C6H6N2O (P21/c): calculated and measured properties

Volume: measured: 10.04 Å³/atom (300 K, diffraction); 9.62 Å³/atom (150 K, diffraction) | calculated: r2SCAN+rVV10 8.87 Å³/atom